First-principles data

With r²SCAN, we obtain for KOCN (R3m) a volume of 19.8 Å³/atom.
Calculations on monoclinic TlLaP$_{2}$Se$_{6}$ (#14) with r²SCAN+rVV10 yield a volume of 26.8 Å³/atom.
Calculations on Cs2MgGeSe4 (I-42m) with r²SCAN+rVV10 yield a volume of 31.3 Å³/atom.
With r²SCAN+rVV10, we obtain for TlSr2BiS4 (P21/m) a volume of 27.0 Å³/atom.
Calculations on orthorhombic Na$_{6}$O$_{2}$(O$_{2}$) (#71) with r²SCAN+rVV10 yield a volume of 13.7 Å³/atom.
With r²SCAN+rVV10, we obtain for hexagonal YbBC (#187) a volume of 10.0 Å³/atom.
Calculations on hexagonal Mg$_{2}$Zn$_{3}$Ga (#194) with r²SCAN yield a volume of 16.5 Å³/atom.
Calculations on tetragonal HgTh$_{2}$N$_{2}$Se$_{2}$ (#137) with HSE yield a volume of 22.1 Å³/atom.
With r²SCAN, we obtain for MgBeIn2Te5 (P3m1) a volume of 32.3 Å³/atom.
Calculations on monoclinic GaPN$_{2}$ (#9) with HSE yield a volume of 13.3 Å³/atom.
With r²SCAN, we obtain for orthorhombic Ca$_{3}$Lu(BO$_{3}$)$_{3}$ (#40) a volume of 11.9 Å³/atom.
Calculations on tetragonal BaHoMn$_{2}$O$_{6}$ (#123) with r²SCAN yield a volume of 11.4 Å³/atom.
With r²SCAN, we obtain for Mg4Ir7As6 (Im-3m) a volume of 15.7 Å³/atom. Experiment gives it a volume of 15.53 Å³/atom (diffraction).
Calculations on rhombohedral YAgSe$_{2}$ (#166) with HSE yield a volume of 24.2 Å³/atom.
With r²SCAN, we obtain for half-Heusler LiCdP a volume of 18.8 Å³/atom.
With r²SCAN+rVV10, we obtain for cubic cesium hexachlorogermanate (#225) a volume of 29.0 Å³/atom. In experiments on it, the volume is 29.56 Å³/atom (diffraction).